CuHgO2 (No. 14) was studied in r2SCAN+rVV10, where its density equals 9.66 g/cm³, its energy above competing phases equals 34 meV/atom and its cohesive energy equals 3.21 eV/atom.
Within PBE, Ca2FeGaO6 (No. 14) is found to have a largest atomic moment of 2.18 μB, a magnetisation of 0.00 T and a lead of parallel spins over the best other order of -15 meV per magnetic atom.
Within PBE, Li3AlH6 (No. 148) is found to have a density of 1.02 g/cm³, an energy above competing phases of -23 meV/atom and a cohesive energy of 2.46 eV/atom. Experiment gives it a density of 1.02 g/cm³.
Mn2CrCl6 (No. 12) was studied in r2SCAN+U, where its energy above competing phases equals 15 meV/atom.
NaCl-type HgPo was studied in r2SCAN+rVV10, where its theoretical band gap equals 0.0 eV.
LiFe6Ge6 (P6/mmm) was studied in r²SCAN, where its largest atomic moment equals 2.41 μB, its magnetisation equals 0.00 T, its size of the spin polarisation at Fermi level equals 0.0 % and its lead of parallel spins over the best other order equals -34 meV per magnetic atom.
Within PBEsol, ScFeSi (No. 62) is found to have a magnetic moment of 0.0 μB per atom.
RbF (I41md) was studied in r2SCAN+rVV10, where its density equals 4.08 g/cm³, its energy above competing phases equals 51 meV/atom and its cohesive energy equals 3.72 eV/atom. As measured, RbF (Fm-3m) has a cohesive energy of 3.68 eV per atom. As measured, RbF (rock salt, Fm-3m) has a density of 3.843 g/cm³ (polycrystal).
MnCrO4 (Cmcm) was studied in PBE, where its volume equals 12 Å³ per atom. As measured, MnCrO4 (Cmcm) has a volume of 12.84 Å³/atom (298 K, diffraction).
Within r²SCAN, ZnSnSb2 (No. 122) is found to have a density of 5.63 g/cm³, an energy above competing phases of -38 meV/atom and a cohesive energy of 2.57 eV/atom. When it is measured, the density is 5.752 g/cm³ (chalcopyrite, X-ray).
Within HSE06, Al2Te5 (No. 87) is found to have a theoretical band gap of 1.8 eV.
Within HSE06, Cu2In2SiS6 (No. 9) is found to have a formation energy of -0.6 eV per atom.
SrCo2H6 (P-31m) was studied in r²SCAN, where its density equals 4.28 g/cm³, its energy above competing phases equals 10 meV/atom, its cohesive energy equals 3.08 eV/atom and its states at Fermi level equals 0.04 per eV per atom.
VSbO4 (No. 109) was studied in r2SCAN+rVV10, where its volume equals 11 Å³ per atom.
Na2SnGeSe4 (No. 10) was studied in r2SCAN+rVV10, where its formation energy equals -0.7 eV per atom.
Within HSE06, In2S3 (R-3c) is found to have a theoretical least direct gap of 1.62 eV. Experimentally, In2S3 (β, I41/amd) has a smallest direct gap of 2.03 eV (300 K, optical).
K3AgS2 (No. 132) was studied in HSEsol, where its magnetic moment equals 0.0 μB per atom.
Within r²SCAN, Mo5B3 (No. 140) (nonmagnetic calculation) is found to have a bulk modulus of 310 GPa.
Within r2SCAN+rVV10, Cd2P3I (C2/c) is found to have a density of 5.17 g/cm³, an energy above competing phases of -15 meV/atom and a cohesive energy of 2.78 eV/atom.
Within HSE06, rock-salt CaS (Fm-3m) is found to have a theoretical least direct gap of 4.30 eV. In experiments on it, the smallest direct gap is 5.34 eV (NaCl type, single crystal, 2 K, direct gap at X point).
TaTe2Br6 (No. 2) was studied in r2SCAN+rVV10, where its volume equals 35 Å³ per atom. As measured, it has a volume of 32.77 Å³/atom (diffraction).
V2B2O5 (No. 2) was studied in r2SCAN+U, where its largest atomic moment equals 2.26 μB, its magnetisation equals 0.00 T and its lead of parallel spins over the best other order equals -65 meV per magnetic atom.
Sm2CrN3 (No. 71) was studied in PBE, where its volume equals 14 Å³ per atom.
Within PBE, O3-NaTiO2 (R-3m) is found to have a magnetic moment of 0.0 μB per atom.